First-principles data

We ran r2SCAN+rVV10 on Cd2TeSe (P-4m2) (at a temperature of 300 K) and found that its lattice thermal conductivity is 3.6 W/(m K), its isotopically pure lattice thermal conductivity is 3.6 W/(m K), its lattice thermal conductivity in 100 nm grains is 2.0 W/(m K), its lattice thermal diffusivity is 2.8 mm²/s, its isochoric heat capacity is 1.28 MJ/(m³ K) and its heat capacity weighted anharmonic linewidth percent of frequency is 3.1.
We ran r2SCAN+rVV10 on AgGaGeSe4 (I-4) and found that its calculated least direct gap is 1.70 eV. Measurements on Ag0.5Ga0.5Ge0.5Se2 (alloy, I-42d) find a band gap of 1.85 eV (optical absorption).
We ran r2SCAN+U and HSE06 on Sr2CrZrO6 (I4/m) and found that its strongest infrared line is 179 cm-1, its strongest infrared line's intensity is 4844 km/mol, its total infrared intensity is 16427 km/mol and its highest polar longitudinal frequency is 788 cm-1.
We ran r2SCAN+U on LaCrGeO5 (Pbam) (remark: without LO-TO splitting) and found that its highest zone-center phonon is 793 cm-1.
We ran r2SCAN meta-GGA on ZnAlBS4 (I-4) and found that its rms displacement at 298 K (Zn, c) is 0.102 Å, its rms displacement at 298 K (Zn, perpendicular to c) is 0.094 Å, its rms displacement at 298 K (Al, c) is 0.089 Å, its rms displacement at 298 K (Al, perpendicular to c) is 0.082 Å, its rms displacement at 298 K (B, c) is 0.083 Å and its rms displacement at 298 K (B, perpendicular to c) is 0.088 Å.
We ran r2SCAN meta-GGA on Ca4As2S (I-42d) (at a temperature of 300 K) and found that its cubic forces at classical thermal displacements percent of harmonic is 17, its four phonon percent of heat carrying phonons scattering is 16 and its tunnelling percent of conductivity is 18.
When Pb2As3O6Br (P2_1/m) (at a temperature of 300 K) is calculated with r2SCAN meta-GGA, the median speed (heat carriers along the worst direction) is 0.91 km/s and the median lifetime (heat carriers along the worst direction) is 6.8 ps.
We ran r2SCAN meta-GGA on Ba(ClO3)2·H2O (C2/c) and found that its highest phonon frequency is 3731 cm-1, its highest longitudinal phonon frequency at gamma is 3731 cm-1, its mean phonon frequency is 603 cm-1, its Debye temperature of the mean phonon frequency is 1156 K, its widest phonon gap is 2013 cm-1 and its zero point energy is 112.1 meV/atom.
We ran r2SCAN meta-GGA on ZnGaAlSe4 (I-4) (remark: signs depend on the cell's orientation) and found that its piezoelectric stress coefficient (e14) is 0.07 C/m², its piezoelectric stress coefficient (e15) is 0.01 C/m², its piezoelectric stress coefficient (e31) is 0.00 C/m² and its piezoelectric stress coefficient (e36) is 0.10 C/m².
When ThOTe (P4/nmm) is calculated with r2SCAN+rVV10, the vibrational free energy (50 K) is 35 meV/atom, the vibrational free energy (100 K) is 30 meV/atom, the vibrational free energy (200 K) is 11 meV/atom, the vibrational free energy (298 K) is -19 meV/atom, the vibrational free energy (600 K) is -152 meV/atom and the vibrational free energy (1000 K) is -387 meV/atom.
When mobile electrons in MgB4 (Pnma) is calculated with PBEsol on HSE06 bands (remark: The mobility isn't shown to be converged with the carriers' mesh of wavevectors; The power factor isn't converged with the carriers' mesh of wavevectors), the drift mobility at 300 K is 93 cm²/(V s), the weighted mobility at 300 K is 220 cm²/(V s), the diffusion coefficient at 300 K is 2.4 cm²/s, the momentum relaxation time at 300 K is 27 fs, the conductivity mass at 300 K is 0.52 m_e and the density of states mass of all valleys at 300 K is 1.8 m_e.
When LaMg3As3 (P6_3/mmc) is calculated with r2SCAN+rVV10 (remark: has imaginary modes), the most imaginary phonon frequency is -43 cm-1, the highest phonon frequency is 359 cm-1 and the highest longitudinal phonon frequency at gamma is 359 cm-1.